## CoNi (P4/mmm), +1.5% equibiaxial strain in (001)
WC results
DOS within ~0.2 eV of EF: 1.172 states/eV per atom
electron spin polarization in an energy window around EF: -72.11 %
maximum local spin moment: 1.683 Bohr magnetons
experimental value: unstrained CoNi (alloy, Fm-3m): ordered moment = 1.8 μB (for Co, neutron diffuse scattering)